DFT results

## CuSc₂S₃Se in #187
PBE+D3(BJ) results
near-Fermi-level density of states (DOS, window half-width ≈ 0.2 eV): 0.325 states/eV per atom
spin polarization near E_F: -44.26 %
largest local spin magnetic moment μ_spin: 0.152 μB

## SiGe in #8, ε_biax = +0.8% in the (010) plane
MACE-MPA-0 (machine-learned potential) results
V/N: 22.0 Å3/atom

## MgAl2O4 in R3m, -1% biaxial strain in the (0001) plane
DFT-PBE results
V/N: 9.5 Å3/atom
lab value: unstrained MgAl2O4 (Fd-3m): volume = 9.42 Å³/atom (diffraction)

## MoW₄ in #166, ε_biax = +1% in the (0001) plane
EAM (force field) results
E(ε) − E(0): 5.244 meV per atom
mean in-plane stress (negative in compression): 5.243 GPa

## Al₃As₂Sb in #156, at the lattice parameters of Ga₃As₂Sb
DFT-PBEsol results
Voigt–Reuss–Hill shear modulus: 34.98 GPa
modulus of elasticity (Hill average): 89.62 GPa
elastic tensor component C11: 120.8 GPa
elastic tensor component C12: 43.90 GPa
elastic tensor component C13: 38.19 GPa

## Sn₂GeSi in #115, under an applied pressure of 3 GPa
DFT-PBEsol results
remark: without LO-TO splitting
maximum zone-center phonon frequency (no LO-TO splitting): 353 cm⁻¹

## cubic perovskite BaMoO3 in Pm-3m
WC results
near-Fermi-level density of states (DOS, window half-width ≈ 0.2 eV): 0.369 states/eV per atom

## Ti₅CN₄ in #12, +2.25% shear deformation between [001] and [010]
DFT-r2SCAN results
near-Fermi-level density of states (DOS, window half-width ≈ 0.2 eV): 0.348 states/eV per atom
E(ε) − E(0): 3.283 meV per atom
shearing stress (τ): 4.862 GPa

## NiFe2 in C2/m
DFT-PBEsol results
V/N: 10.3 Å3/atom

## NbTaAgLiO₆ in #146, at the lattice parameters of NaLiTaNbO₆
DFT-PBEsol results
electron effective mass m*: 1.37 m0

## Cu₁₂NiLa in #226
DFT-PBE results
magnetization M: 0.00 Bohr magnetons per atom

## BaMnAu2 in P4/mmm
DFT-PBE results
magnetization M: 1.05 Bohr magnetons per atom

## MnNF in #31
DFT-PBEsol results
theoretical band gap E_g: 0.00 eV

## ZnMgO₂ in #115, ε_biax = -2% in the (001) plane
DFT-PBE results
theoretical band gap E_g: 2.09 eV
lab value: ZnMgO2 (alloy, P63mc): band gap = 4.5 eV (film)

## InSe, two-dimensional crystal
DFT-PBE results
theoretical band gap E_g: 1.65 eV

## AuLiO in #70, under an applied pressure of 5 GPa
DFT-PBE results
largest Au–ligand distance in the first coordination shell: 2.088 Å
volume change: -6.172 %